Simulation summary

## ordered Zr0.5Ti0.5O2 (I-4m2, #119)
r2SCAN+D3(BJ)-ATM results
remark: without LO-TO splitting
highest-frequency Γ mode without LO–TO splitting: 668 cm⁻¹
expt.: Zr0.5Ti0.5O2 (alloy, Pbcn): highest zone-centre phonon = 799 cm⁻¹ (Raman spectroscopy)

## rock-salt cadmium selenide, ε_biax = +2% in the (001) plane, all other strains zero
PET-OMat-S (machine-learned potential) results
wavenumber of the lowest-lying optical phonon at the Brillouin zone centre (negative if imaginary): 41.69 cm⁻¹

## beryllium mercury telluride (BeHg3Te4) (P-4m2, #115)
PBEsol+D3(BJ) results
bulk modulus B_0: 51 GPa

## YZrSn2 intermetallic (Pm, #6)
DFT-r2SCAN results
average volume per atom: 25.1 A^3/atom